Simulation summary

tetragonal Al₃AsSb₂ in No. 119
functional: PBEsol
elastic Debye temperature: 307.4 K
hole mass (harmonic mean over directions): 0.180 m_e

monoclinic HfSe₂ in No. 14
functional: PBEsol
elastic Debye temperature: 240.1 K

In2BP2As in I-4m2
functional: PBEsol
elastic Debye temperature: 307.7 K

rhombohedral ordered Cd₀.₅Zn₀.₅S₀.₅Se₀.₅ in No. 160
functional: PBEsol
elastic Debye temperature: 241.9 K

orthorhombic Al₃Hf in No. 69
functional: PBEsol
elastic Debye temperature: 479.6 K

cubic RuNbSi in No. 216
functional: r²SCAN
elastic Debye temperature: 362.6 K

stishovite (SiO₂) in No. 136, P = 4 GPa
functional: PBEsol
elastic Debye temperature: 1180 K
measured: SiO2 (stishovite, P42/mnm) at ambient pressure: Debye temperature = 1152 K (298 K)

rhombohedral GaBAs₂ in No. 160
functional: PBEsol
elastic Debye temperature: 438.5 K

hexagonal MgSrSi in No. 187
functional: PBEsol
elastic Debye temperature: 319.4 K

hexagonal Cu₂La in No. 191, cell parameters taken from LaGa₂
functional: LDA
elastic Debye temperature: 119.1 K

AlCu in P63/mmc
functional: r²SCAN
elastic Debye temperature: 457.6 K

RuWMo2 in Fm-3m
functional: PBEsol
elastic Debye temperature: 368.3 K

breithauptite (NiSb) in P63/mmc
functional: PBEsol
elastic Debye temperature: 327.9 K

tetragonal Al₂CuTi in No. 123
functional: r²SCAN
elastic Debye temperature: 569.5 K

α-Ti
functional: PBEsol
elastic Debye temperature: 400.9 K
measured: Debye temperature = 420 K (compiled low-temperature limit)

trigonal AlCuAg in No. 156
functional: PBEsol
elastic Debye temperature: 312.9 K

tetragonal ordered Hf₀.₅Ti₀.₅B in No. 123
functional: r²SCAN
elastic Debye temperature: 471.4 K

trigonal WTaN in No. 156
functional: PBEsol
elastic Debye temperature: 356.4 K

K2BrF in P4/mmm
functional: PBEsol
elastic Debye temperature: 219.2 K

CrB-type PbBa
functional: PBEsol
elastic Debye temperature: 136.2 K

TaW2 in I4/mmm
functional: PBEsol
elastic Debye temperature: 345.6 K

trigonal Al₂RhTi in No. 156
functional: r²SCAN
elastic Debye temperature: 444.9 K

hexagonal MoZrN₂ in No. 187
functional: r²SCAN
elastic Debye temperature: 627.7 K

anatase (TiO₂)
functional: PBEsol
elastic Debye temperature: 571.5 K
measured: TiO2 (rutile, P42/mnm): Debye temperature = 726 K (derived from elastic constants)

cubic RuSc in No. 221, cell parameters taken from TiRu
functional: AM05
elastic Debye temperature: 441.9 K

ε-HfH₂
functional: PBEsol
elastic Debye temperature: 289.1 K

InSn3 in I4/mmm
functional: PET-OMat-S (machine-learned potential)
elastic Debye temperature: 95.24 K

hexagonal NiRu₃ in No. 187
functional: PBEsol
elastic Debye temperature: 525.1 K

Nb2MoRu in P4/mmm
functional: PBEsol
elastic Debye temperature: 414.8 K

tetragonal AlRuTi₂ in No. 123, cell parameters taken from Ti₂RuCu
functional: PBEsol
elastic Debye temperature: 454.1 K

TiHfCN in P4/mmm
functional: PBEsol
elastic Debye temperature: 671.2 K

trigonal GaInScN₃ in No. 156, biaxial ε∥ = +2.25%, (0001) plane
functional: PBEsol
elastic Debye temperature: 527.0 K